Simulation summary

Experimentally, In0.5Ga0.5N (alloy, wurtzite, P63mc) has a band gap of 1.75 eV (film, 295 K, optical absorption). PBE0@PBE predicts that ordered In$_{0.5}$Ga$_{0.5}$N (P3m1) has a theoretical band gap E$_{g}$ of 1.91 eV.
SCAN predicts that In$_{4}$ISe$_{2}$S (Cm) has an electronic density of states near the Fermi level (within about 0.2 eV) of 0.476 states/eV per atom.
PBE+D3(BJ) gives MoCrS$_{4}$ (P$\bar{6}$m2) a lowest ω$_{opt}$(Γ) (< 0 if imaginary) of 37.89 cm⁻¹.
In the lab, LiI (Fm-3m) shows a volume of 27.00 Å³/atom (diffraction). GGA-PBE predicts that LiI (Fm-3m) has an atomic volume of 27.2 Å3/atom.